- monoclinic Zn8B12O25 (Cm, no. 8): r2SCAN+rVV10 cell volume per atom 9.1 Å³ per atom
- tetragonal BeNiNb8Si2 (P422, no. 89): DFT-r2SCAN cell volume per atom 15.8 Å³ per atom
- tetragonal AgKSe (P4/nmm, no. 129): r2SCAN+rVV10 cell volume per atom 25.4 Å³ per atom; vs measured: volume 25.84 Å³/atom (diffraction)
- tetragonal VZr2LaO8 (I-42m, no. 121): DFT-r2SCAN cell volume per atom 12.6 Å³ per atom
- orthorhombic CaB4O7 (Pmn21, no. 31): DFT-r2SCAN cell volume per atom 8.1 Å³ per atom
- hexagonal Ta3AgS6 (P63/mcm, no. 193): r2SCAN+rVV10 cell volume per atom 19.8 Å³ per atom
- orthorhombic Pt4Co5 (Cmcm, no. 63): DFT-r2SCAN cell volume per atom 13.1 Å³ per atom
- Bi16O7SF32 (P1): r2SCAN+rVV10 cell volume per atom 14.1 Å³ per atom